Computed values

* ordered WSe$_{0.25}$Te$_{1.75}$ (P3m1): PBE0@PBE calculated smallest direct gap 1.831 eV
* Mg$_{3}$Al$_{2}$N$_{4}$ (C2/c), (010)-plane biaxial strain: -1.5%: PBE+D3 calculated smallest direct gap 2.972 eV
* ordered W$_{0.5}$Mo$_{0.5}$Se$_{2}$ (P$\bar{6}$m2), sheared by +3.6% between the [1$\bar{1}$00] and [11$\bar{2}$0] axes: PBE0@PBE calculated smallest direct gap 2.640 eV; vs expt.: unstrained W0.5Mo0.5Se2 (alloy, P63/mmc): smallest direct gap 1.56 eV (optical absorption at room temperature)
* ZrPtSi (F$\bar{4}$3m): PBEsol0 calculated smallest direct gap 3.328 eV